Within PBEsol, the point defect Cd<sub>Bi</sub> in MnBiNbO<sub>5</sub> in #1 (1-in-4 replacement) (remark: doubtful: two programs disagree under PBEsol) is found to have a ΔE<sub>sub</sub> of 0.3 eV.
A two-dimensional structure of neodymium tritelluride (NdTe<sub>3</sub>) in #63 (1L) was studied in r2SCAN+D3(BJ), where its total magnetic moment per atom equals 0.8 μ_B/atom.
Within HSE06, the point defect Nb<sub>Sc</sub> (11-fold site) in Sc<sub>5</sub>Ga<sub>2</sub>Si in #69 (1-in-20 replacement) is found to have a ΔE<sub>sub</sub> of 0.8 eV.
NbPo<sub>2</sub>H in #160 was studied in rev-vdW-DF2, where its bulk modulus K equals 42 GPa.
N substituting for O (site 2 of 2) in Y3VO6 in R-3 (1 in 24) was studied in r²SCAN, where its net μ<sub>spin</sub> per cell equals 7 Bohr magnetons and its largest on-site spin moment equals 1.671 Bohr magnetons.
Experimentally, undoped ZrS2 (1T octahedral layered, P-3m1) has a band gap of 1.68 eV. A neutral S-on-Zr antisite (site 2 of 2) in ZrS2 in C2/m (36-atom cell) was studied in DD-PBE0, where its theoretical largest gap near E<sub>F</sub> equals 1.714 eV and its theoretical energy separation between the highest filled and lowest empty states equals 1.714 eV.
A (010) slab of Co<sub>5</sub>Pt<sub>6</sub>Cu (t<sub>film</sub> ≈ 11 Å, surface ∥ parent {110}_tet, Fe replacing the outermost Co) was studied in HSE06 (remark: doubtful: the cells may be in different spin or electronic states, so their differences needn't come from the stated change), where its total magnetic moment per atom equals 1.3 μ_B/atom.
Within HSE06+D3, the point defect Cl<sub>S</sub> (site 2 of 3) in phosphorus(V) sulfide (P<sub>2</sub>S<sub>5</sub>) in #15 (1-in-40 replacement) is found to have a theoretical largest gap near E<sub>F</sub> of 1.459 eV, a theoretical energy separation between the highest filled and lowest empty states of 1.459 eV, a net μ<sub>spin</sub> per cell of 1 Bohr magnetons and a largest on-site spin moment of 0.227 Bohr magnetons.
Within r²SCAN, hafnium diantimonide (HfSb<sub>2</sub>) in #129 is found to have a lattice constant a of 4.124 Å and a c of 8.544 Å.
Within HISS, the (11-20) surface plane of Ba<sub>2</sub>IrNiZn<sub>6</sub> in #166 (13.2 Å thick layer) is found to have a theoretical band gap of 0.0 eV.
The (010) surface plane of AgIn<sub>2</sub>Te<sub>3</sub>I in #8 (4.4 Å thick layer) was studied in PBEsol, where its avg. NN distance r<sub>NN</sub> equals 2.663 Å, its distance between the top and bottom atomic planes of the slab equals 4.236 Å and its min. internuclear distance equals 2.605 Å.
The point defect Te<sub>Se</sub> in Zr<sub>5</sub>Pb<sub>3</sub>Se in #193 (1-in-4 replacement) was studied in LDA, where its D(E) averaged from about 0.4 eV below to about 0.4 eV above E<sub>F</sub> equals 0.544 states/eV per atom.